First-principles data

Task: estimate the r²SCAN+DMFT at 600 K with no U on the anions result for Mg4Ni6Ge2O12(AsO4) (space group Cm) (remark: as a metal, which may be false).
Answer: optical spectral weight ratio SW_DMFT/SW_band (0.5 eV cutoff) 9 %, visible light transmittance of a 10 nm metal film (DMFT) 90 %, solar-weighted absorptance of a smooth, flat surface from dynamical mean-field theory 89 %, DMFT absorption coefficient at 5000 nm 9.1 per μm, 5000 nm optical reflectivity within DMFT 55 % and paramagnetic gap from the DMFT optics calculation 0.0 eV

Task: estimate the PBE0 result for Ca4ZrTi3Si4O20 (space group P-1).
Answer: net magnetic moment μ 0.0 μB/atom

Task: estimate the r²SCAN+rVV10 result for Ba3MgTe2S3 (space group P-62m).
Answer: elastic shear modulus 15 GPa and Young's modulus of elasticity 40 GPa

Task: estimate the r2SCAN meta-GGA result for LiZnBS3 (space group Cc).
Answer: heat of formation -0.9 eV atom⁻¹

Q: What does r2SCAN meta-GGA give for In5Te4Br (space group I4/mmm)?
A: The elastic shear modulus is 12 GPa and the Young's modulus of elasticity is 32 GPa.

Q: What does perturbation theory (r²SCAN) give for InS (indium monosulfide) (space group Pnnm)?
A: The high-frequency dielectric constant ε∞ used in the AMSET calculation is 7.8.

Q: What does r²SCAN+rVV10 give for Sc2S3 (scandium(III) sulfide) (space group Fddd)?
A: The theoretical lowest direct bandgap is 1.33 eV.
In the lab, Sc2S3 (Fddd) shows a band gap of 2.8 eV.

Task: estimate the r2SCAN meta-GGA result for SrFe2O4 (space group Cmc21).
Answer: volume per atom 14 A^3/atom
As measured, SrFe2O4 (P21/c) has a volume of 14.32 Å³/atom (diffraction).

Q: What does r2SCAN meta-GGA give for a (111)-oriented surface of MgPdSn (space group Pnma)?
A: The surface energy is 0.8 J/m2.

Q: What does r2SCAN meta-GGA give for Ag2CuTaTe4 (space group P-42m) (temperature: 300)?
A: The κph ∥ c (300 K, BTE, r2SCAN) is 3.23 W/m·K.

Q: What does r²SCAN+U give for Ca2FeOsO6 (space group Pna21)?
A: The heat of formation is -2.3 eV atom⁻¹.

Q: What does r²SCAN+rVV10 give for Ba2MgBi2F2 (space group P4/nmm)?
A: The width of the transparency window above the lowest plasmon is 0.45 eV, the spectral width of the hyperbolic region is 1.35 eV, the CIELAB chroma is 19, the CIELAB L* is 50, the a* (CIE 1976 L*a*b*) is -2 and the b* is -18.